We ran r2SCAN+D3(BJ) on W4Se6TeS [P1] and found that its heat of formation is -0.49 eV/atom. When tetragonal CHN is calculated with DFT-LDA, the volume is 10.6 Å3/atom. When CuNb$_4$Te$_8$ [F$\bar{4}$3m] is calculated with r²SCAN, the VRH Poisson's ratio is 0.325, the longitudinal sound speed in the polycrystalline material is 3.684 km s⁻¹, the S-wave velocity of the polycrystalline material is 1.874 km s⁻¹ and the θ$_D$ from elastic constants is 209.4 K. When Sr2UCu2S5 [C2/m] (+3% uniaxial strain along [001]) is calculated with MACE-MPA-0 (machine-learned potential), the ΔE vs. the undeformed cell is 3.581 meV/atom and the uniaxial stress (tension positive) is 1.706 GPa. We ran AM05 on ZnInPS [R3m] and found that its theoretical minimum direct energy gap is 0.799 eV. We ran OFR2 on CuInSb [F$\bar{4}$3m] and found that its heat of formation is 0.01 eV/atom. We ran HSE on TiC [P63/mmc] (at 4 GPa) and found that its density of states N(E) averaged over approximately E$_F$ ± 0.2 eV is 0.166 states/eV per atom and its ⟨v$_F$⟩ is 6.187 10⁵ m/s. When Nb$_7$Pb [I4/mmm] is calculated with GGA-PBEsol, the density of states N(E) averaged over approximately E$_F$ ± 0.2 eV is 1.170 states/eV per atom. In the lab, unstrained PtMn (P4/mmm) shows an ordered moment of 4.3 μB (for Mn, atomically ordered). We ran HSE on PtMn [P4/mmm] (+2.25% uniaxial strain along [100]) (remark: doubtful: the run may have ended in a false, metastable or unconverged electronic or spin state) and found that its density of states N(E) averaged over approximately E$_F$ ± 0.4 eV is 0.227 states/eV per atom and its largest on-site spin moment is 4.420 μ_B. Experimentally, unstrained NaNbO3 (Pbcm) has a smallest direct gap of 4.45 eV (295 K, spectroscopic ellipsometry). We ran TASK on NaNbO$_3$ [P4mm] (strained +1.8% in shear between [001] and [110]) and found that its theoretical minimum direct energy gap is 3.704 eV. We ran r²SCAN on Ni$_6$Pd$_2$Ru [Immm] and found that its volume is 12.1 Å3/atom. When Al$_2$As$_2$GaP [Imm2] ((100) in-plane biaxial strain of -2%) is calculated with r²SCAN, the ΔE vs. the undeformed cell is 9.821 meV/atom and the average in-plane stress (tensile positive) is -3.621 GPa.